Calculated properties

formula; space group; functional; remark; result; experimental value
HfZr2GeO8; P-4m2; DFT-PBEsol; -; enthalpy of formation -2.99 eV atom⁻¹; -
SrAl2SnO6; I-42m; LAK; doubtful: it includes the strain energy of another functional's geometry; enthalpy of formation -2.72 eV atom⁻¹; -
InGaP2; Pmn21; HSE06@PBE; -; calculated minimum direct energy gap 1.543 eV; InGaP2 (alloy, F-43m): band gap = 1.9 eV (295 K)
CdMnS2; R3m; DFT-PBEsol; not the ground state; maximum local spin moment 4.584 μ_B; -